DFT results

crystal  symmetry  case  method  remark  result  expt.
Cd4SSe2Te  R3m  -  SevenNet-l3i5 (machine-learned potential)  -  V/N 24.1 Å3/atom  -
monoclinic Ti6AlIn2N3  C2/m, #12  -  r2SCAN  -  V/N 13.9 Å3/atom  -
Rh4Bi4Se3S  R3  -  PBEsol  -  bulk elastic modulus 122 GPa  -
orthorhombic Ta2FeCoPt4  Cmmm, #65  -  EAM (force field)  without LO-TO splitting  highest optical phonon frequency at Γ 222 cm-1  -
RuRhPt4Al6  I4/mmm  -  r2SCAN  -  unit cell dimension a 4.180 angstrom; unit-cell parameter c 19.30 angstrom; volumetric mass density 11.29 g/cm3; mean NN distance 2.574 angstrom  -
rhombohedral NaScSeTe  R3m, #160  -  r2SCAN  -  calculated lowest direct bandgap 1.660 eV  -
tetragonal Rb2LiIrCl6  I4/m, #87  -  PET-MAD-S 1.6 (machine-learned potential)  doubtful  Hill shear modulus 15.81 GPa; aggregate Young's modulus Y (VRH) 39.99 GPa; c11 51.56 GPa; c12 13.54 GPa; c13 20.16 GPa; c33 44.34 GPa  -
MgPtPdSi  F-43m  -  r2SCAN  -  V/N 14.4 Å3/atom  -
WPt2  Immm  at 12 GPa  HSE06  -  calculated energy gap 0.00 eV  -
rhombohedral Ba2SrCa3As6  R32, #155  -  SCAN  -  energy relative to the composition-weighted average of BaCaAs2 and SrCaAs2 in their P-6m2 forms 6.751 meV per atom  -
LaYInAl  F-43m  -  PBEsol  -  formation energy -0.45 eV/atom  -
orthorhombic Mo2CuGa  Pmmm, #47  -  optPBE-vdW  -  V/N 14.8 Å3/atom  -
trigonal Rb2NaAlF6  P-3m1, #164  -  HSE06  -  volumetric mass density 3.072 g/cm3; mean NN distance 2.077 angstrom; unit cell dimension a 6.077 angstrom; unit-cell parameter c 5.661 angstrom; Na-site bond length averaged over the 6 nearest neighbours 2.288 angstrom  -
rhombohedral ordered Ge0.375Si0.625  R3m, #160  uniaxial strain ε = +0.8% along [0001]  r2SCAN  without LO-TO splitting  highest optical phonon frequency at Γ 494 cm-1  -
tetragonal SrRh2B2N  I4/mmm, #139  -  optB88-vdW  -  electronic DOS in a window of about ±0.2 eV centered on the Fermi energy 0.278 states/eV per atom; Hill shear modulus 69.93 GPa; aggregate Young's modulus Y (VRH) 185.1 GPa; c11 225.2 GPa; c12 169.0 GPa; c13 119.4 GPa  -
rhombohedral ordered Mg0.8Zn0.2O  R-3m, #166  ε_biax = -0.8% in the (0001) plane  r2SCAN  -  ε⊥ (normal to the (0001) plane) 0.350 %  -
rhombohedral Rb3YCl6  R-3, #148  -  LDA  without LO-TO splitting  highest optical phonon frequency at Γ 281 cm-1  -
Ti3Cu4  I4/mmm  +2% biaxial strain in the (001) plane  HSE06  -  magnetic moment 0.07 μB/atom  -
trigonal Rb2LaScS4  P-3m1, #164  -  WC  -  calculated lowest direct bandgap 2.349 eV  -
cubic BaCaScTaO6  F-43m, #216  -  PBEsol  -  mean electronic dielectric constant ε∞ 4.894; directionally averaged long-wavelength refractive index 2.212; refractive index difference ne − no 0.000  -
rhombohedral Al5N2PAs2  R3m, #160  pressure: 8 GPa  r2SCAN  without LO-TO splitting  highest optical phonon frequency at Γ 755 cm-1  -
tetragonal Pd2CuGa  P4/mmm, #123  -  r2SCAN  without LO-TO splitting  highest optical phonon frequency at Γ 225 cm-1  -
tetragonal BaPbO3  I4/mcm  -  MACE-MPA-0 (machine-learned potential)  -  V/N 16.4 Å3/atom  BaPbO3 (C2/m): volume = 15.47 Å³/atom (diffraction)
ScPO4  Cmmm  -  r2SCAN  -  hole eff. mass (directional harmonic avg.) 1.919 mₑ  -